Within RPBE, rhombohedral lead aluminum tin oxide (PbAl2SnO6) [R32] (at 7.5 GPa) (remark: doubtful) is found to have a density of states within about 0.2 eV of the Fermi level of 0.107 states/eV per atom.

Ag2BaMgP2O8 [P-3m1] was studied in SevenNet-0+D3(BJ) (machine-learned potential) (remark: without LO-TO splitting), where its top optical phonon equals 1084 cm-1.

Within GGA-PBE, rhombohedral InAlPSb [R3m] is found to have a volume of 28 Å³/atom.

monoclinic Bi4SeS5 [P21/m] was studied in GGA-PBEsol, where its volume equals 25 Å³/atom.

Within DFT-LDA, trigonal MgZnSbI [P3m1] is found to have a volume of 32 Å³/atom.

monoclinic scandium gallium nitride (Sc5GaN6) [C2/m] was studied in GGA-PBEsol, where its volume equals 11 Å³/atom.

Experimentally, ZnTe (F-43m) has a highest zone-centre phonon of 176.8 cm⁻¹ (inelastic neutron scattering at room temperature). Within GGA-PBE, hexagonal zinc telluride (ZnTe) [P6422] (remark: without LO-TO splitting) is found to have a top optical phonon of 185 cm-1.

trigonal scandium tantalum phosphide (ScTaP2) [P3m1] was studied in GGA-PBEsol, where its density equals 7.091 g/cm³, its mean distance to the nearest neighbour equals 2.520 Å, its lattice constant a equals 3.583 Å and its lattice constant c equals 24.25 Å.

Cu6S4SeTe [P3m1] was studied in MACE-MPA-0 (machine-learned potential), where its elastic constant C44 equals 14.73 GPa.

Experimentally, TiO2 (rutile, P42/mnm) at ambient pressure has a density of 4.25 g/cm³ (from X-ray cell). Within GGA-PBE, tetragonal titanium oxide (TiO2) [P42/nmc] (at 10 GPa) is found to have a density of 4.642 g/cm³, a mean distance to the nearest neighbour of 1.892 Å and a shortest distance from Ti to another atom of 1.892 Å.

Within r²SCAN, trigonal Ti2TaW3 intermetallic [P3m1] (-0.8% biaxial strain in the (0001) plane) is found to have a lattice constant a of 4.473 Å, a lattice constant c of 5.634 Å, a density of 14.09 g/cm³, a mean distance to the nearest neighbour of 2.724 Å, a shortest distance from Ta to its first shell of neighbours of 2.715 Å and a longest distance from Ta to its first shell of neighbours of 3.267 Å.

Within optB88-vdW, trigonal TiMoS2Se2 [P3m1] is found to have a volume of 21 Å³/atom.

rhombohedral Hg5S4Se [R3m] (at 6 GPa) was studied in GGA-PBEsol, where its lattice constant a equals 4.078 Å, its lattice constant c equals 50.16 Å, its density equals 8.344 g/cm³, its mean distance to the nearest neighbour equals 2.489 Å and its mean distance from the Hg site to its 4 nearest neighbours equals 2.502 Å.

rhombohedral titanium molybdenum carbide (TiMoC) [R3m] was studied in r²SCAN, where its energy of formation equals -0.5 eV/atom.

Within r²SCAN, monoclinic YScTaNbO8 [P2] (-1.2% uniaxial strain along [001]) is found to have a longest distance from O to its first shell of neighbours of 2.480 Å and a mean transverse strain of 0.358 %.

Within GGA-PBE, orthorhombic hafnium niobium oxide (HfNbO4) [Cmmm] is found to have a density of 7.437 g/cm³, a mean distance to the nearest neighbour of 2.068 Å, a lattice constant a of 6.857 Å, a lattice constant b of 6.985 Å, a lattice constant c of 3.127 Å and a shortest distance from Nb to another atom of 2.047 Å.

rhombohedral lithium bismuth oxide (LiBiO3) [R-3c] was studied in GGA-PBE (remark: without LO-TO splitting), where its top optical phonon equals 585 cm-1.

VMo2CrN4 [P-6m2] (+1.8% shear strain between [11-20] and [0001]) was studied in GGA-PBEsol, where its mean distance to the nearest neighbour equals 2.044 Å, its shortest distance from Cr to its first shell of neighbours equals 1.995 Å and its longest distance from Cr to its first shell of neighbours equals 2.037 Å.

Within GW (G0W0@PBE), trigonal copper indium scandium oxide (Cu2InScO4) [P-3m1] is found to have a calculated band gap of 1.8 eV.

Experimentally, unstrained Zn3P2 (P42/nmc) has a band gap of 1.5 eV (300 K, direct). Within GGA-PBE, α-Zn3P2 [P42/nmc] (-2% uniaxial strain along [110]) is found to have a calculated smallest direct gap of 0.246 eV.

orthorhombic TaAl2 intermetallic [Cmmm] was studied in RPBE, where its density of states within about 0.2 eV of the Fermi level equals 0.462 states/eV per atom.

orthorhombic rubidium palladium telluride (Rb2PdTe2) [Immm] (+3% biaxial strain in the (001) plane, other dimensions held) was studied in DFT-LDA (remark: without LO-TO splitting), where its top optical phonon equals 193 cm-1.

Within PET-OMAD-S+D3(BJ) (machine-learned potential), trigonal W4SSe7 [P3m1] (+2% biaxial strain in the (0001) plane) is found to have an energy relative to the unstrained cell of 11.89 meV/atom and a mean in-plane stress, positive in tension of 4.971 GPa.

As measured, Ta5Si3 (I4/mcm) has a volume of 15.44 Å³/atom (diffraction). hexagonal Ta5Si3 [P63/mcm] was studied in PET-OMat-S (machine-learned potential), where its volume equals 16 Å³/atom.

Within SevenNet-l3i5 (machine-learned potential), rhombohedral ZrNbCSi [R3m] is found to have an elastic constant C44 of 92.29 GPa, a Poisson's ratio (Hill average) of 0.292, a longitudinal speed of sound in a polycrystal of 6.730 km/s, a transverse speed of sound in a polycrystal of 3.649 km/s and an elastic Debye temperature of 489.9 K.

trigonal WMoS2Se2 [P3m1] (-0.5% biaxial strain in the (0001) plane) was studied in DFT-LDA, where its mean electron mass equals 0.48 m_e.

trigonal vanadium titanium nitride (VTiN2) [P-3m1] was studied in GGA-PBEsol, where its energy of formation equals -1.4 eV/atom.

Within GGA-PBEsol, a sheet of ReSSe is found to have a mean distance to the nearest neighbour of 2.433 Å, a height between the outermost atoms of 3.438 Å, a lattice constant a of 3.074 Å and a mean distance from the Re site to its 6 nearest neighbours of 2.474 Å.

Within rev-vdW-DF2, tetragonal Ca4P2O [I4/mmm] (+2.25% biaxial strain in the (110) plane) is found to have a volume of 22 Å³/atom.

Ce2LaO3 [P-3m1] was studied in GGA-PBEsol (remark: without LO-TO splitting), where its top optical phonon equals 386 cm-1.

Within WC, tetragonal indium mercury oxide (InHgO) [P4/mmm] is found to have a density of states within about 0.2 eV of the Fermi level of 0.394 states/eV per atom.

When Pd (Fm-3m) is measured, the bulk modulus is 180.8 GPa (298 K, isothermal). fcc Pd was studied in PBE+rVV10L, where its bulk modulus equals 181 GPa.